Calculated properties

* AgReO$_4$ (space group I4$_1$/a): DFT-PBEsol electron band mass 0.93 m₀
* WTe$_2$, 2D slab: DFT-PBE electron band mass 0.31 m₀
* Sc$_2$YAlO$_6$ (space group R3), same cell size and shape as Sc$_2$InAlO$_6$: PBE0 calculated smallest direct gap 7.105 eV
* LiAgSn2 (space group P-3m1), at 2 GPa: DFT-PBE lattice parameter a 4.376 Å, c-axis lattice parameter 5.308 Å, calculated density 6.646 g/cm^3, average nearest-neighbor distance ⟨d$_{NN}$⟩ 2.736 Å, shortest center-to-vertex distance in the Ag coordination polyhedron 2.654 Å, maximum distance from Ag to its first-shell neighbors 2.819 Å
* rock-salt ZrN: DFT-PBEsol DOS within ~0.2 eV of E$_F$ 0.337 states/eV per atom, ⟨v$_F$⟩ 10.10 10⁵ m/s
* Ta$_3$IrNi$_2$ (space group Pmma): DFT-PBE net spin moment 0.0 Bohr magnetons per atom
* Mg4SeTe3 (space group P3m1), -1.5% biaxial strain in the (0001) plane, other dimensions held: HSE06@PBE calculated energy gap 2.9 eV
* tetragonal SrHfO$_3$ (space group I4/mcm): DFT (r2SCAN) formation enthalpy -3.6 eV atom⁻¹ [expt.: SrHfO3 (Pnma): formation enthalpy -1784 kJ/mol, or -3.697 eV/atom (298 K, Kubaschewski's thermochemical tables)]
* LaB$_6$ (space group Pm$\bar{3}$m), 6 GPa: DFT (r2SCAN) average volume per atom 10 Å³/atom [expt.: LaB6 (Pm-3m) at ambient pressure: volume 10.26 Å³/atom (diffraction)]
* WCo3PtNi3 (space group P-4m2), -1% uniaxial strain along [110]: DFT (r2SCAN) average volume per atom 12 Å³/atom
* ordered GeS$_{1.75}$Se$_{0.25}$ (space group P3m1), (0001)-plane biaxial strain: +2%: hybrid DFT (HSE06) calculated smallest direct gap 1.315 eV
* W$_2$MoSi$_6$ (space group C222): optB86b-vdW (remark: doubtful: it includes the strain energy of another functional's geometry) formation enthalpy -0.3 eV atom⁻¹
* Co$_3$Pt$_2$Ni$_3$ (space group P$\bar{4}$m2), +2% (001) biaxial strain, out-of-plane dimension fixed: DFT-PBEsol average nearest-neighbor distance ⟨d$_{NN}$⟩ 2.563 Å, shortest center-to-vertex distance in the Co coordination polyhedron 2.557 Å, maximum distance from Co to its first-shell neighbors 2.605 Å
* Cu$_2$GaAlS$_4$ (space group I$\bar{4}$): DFT-PBEsol average volume per atom 18 Å³/atom
* MgZnO2 (space group R3m), -1% biaxial strain in the (10-10) plane: DFT-PBE average volume per atom 12 Å³/atom
* Cd$_3$SSe$_2$ (space group I$\bar{4}$m2): PBE0 calculated energy gap 2.3 eV
* Tl$_3$VSe$_4$ (space group I$\bar{4}$3m): hybrid DFT (HSE06) calculated energy gap 2.4 eV
* Th$_2$As$_2$SeS (space group P2$_1$/m), 3 GPa: SevenNet-l3i5 (machine-learned potential) average volume per atom 23 Å³/atom
* ZrVW (space group Imma), +2.4% (010) biaxial strain, out-of-plane dimension fixed: DFT-PBE average nearest-neighbor distance ⟨d$_{NN}$⟩ 2.833 Å, shortest center-to-vertex distance in the Zr coordination polyhedron 3.139 Å, maximum distance from Zr to its first-shell neighbors 3.324 Å
* HfS$_2$ (space group P$\bar{3}$m1), same cell size and shape as HfSe$_2$: optB88-vdW (remark: without LO-TO splitting) ω$_{max}$(Γ) 298 1/cm [expt.: unstrained HfS2 (1T, P-3m1): highest zone-centre phonon 337.4 cm⁻¹ (single crystal, 300 K, Raman scattering)]
* ordered Ge$_{0.25}$Si$_{0.75}$O$_2$ (space group C2): hybrid DFT (HSE06) calculated smallest direct gap 6.739 eV
* Bh CoPt (space group P-6m2), at 4 GPa: WC DOS within ~0.2 eV of E$_F$ 0.966 states/eV per atom, ⟨v$_F$⟩ 3.744 10⁵ m/s, spin polarization P close to the Fermi level -62.83 %, largest on-site spin moment 1.904 μ_B [expt.: CoPt (P4/mmm): ordered moment 1.7 μB (for Co, on a powder)]
* Ag$_2$PbGeS$_4$ (space group Ama2): MACE-MPA-0 (machine-learned potential) formation enthalpy -0.3 eV atom⁻¹ [expt.: Ag2PbGeS4 (phase not stated): formation enthalpy -303.6 kJ/mol (298 K, saturated solid solution based on the compound, extrapolated from 240-290 C, EMF)]
* GaAlCO (space group P3m1): MACE-MPA-0 (machine-learned potential) (remark: doubtful: it relaxed to a cell whose proportions differ from the given one's by over 8%; without LO-TO splitting) ω$_{max}$(Γ) 646 1/cm
* HfSnO4 (space group P-4m2): DFT-PBE harmonic mean of the directional hole effective masses 1.843 m₀
* ordered Al$_{0.2}$Sc$_{0.8}$N (space group R$\bar{3}$m), +2% (0001) biaxial strain, out-of-plane dimension fixed: DFT (r2SCAN) calculated smallest direct gap 1.800 eV
* CoNi$_5$O$_6$ (space group P$\bar{3}$m1): hybrid DFT (HSE06) largest on-site spin moment 2.646 μ_B
* Hf$_2$Ni (space group I4/mcm): DFT (r2SCAN) calculated density 13.05 g/cm^3, average nearest-neighbor distance ⟨d$_{NN}$⟩ 2.679 Å, lattice parameter a 6.358 Å, c-axis lattice parameter 5.233 Å, mean distance between the hafnium site and the 15 closest atoms 3.115 Å [expt.: a = 6.405, c = 5.252 Å (diffraction)]
* TaW$_2$B$_6$ (space group P6/mmm): DFT-PBEsol formation enthalpy -0.3 eV atom⁻¹
* MgZn3S2Se2 (space group Pm), +1.2% shear strain between [001] and [100]: DFT-PBE strain energy 0.219 meV/atom, shear stress 0.262 GPa
* TiVW$_2$N$_2$ (space group C222$_1$), (001)-plane biaxial strain: -1%: DFT (r2SCAN) DOS within ~0.4 eV of E$_F$ 0.398 states/eV per atom, strain energy 4.342 meV/atom, average in-plane normal stress (+ tensile, − compressive) -5.922 GPa
* LaFeO$_3$ (space group Pnma), (010)-plane biaxial strain: +1.5%: PET-OMat-S (machine-learned potential) strain energy 4.446 meV/atom, average in-plane normal stress (+ tensile, − compressive) 3.708 GPa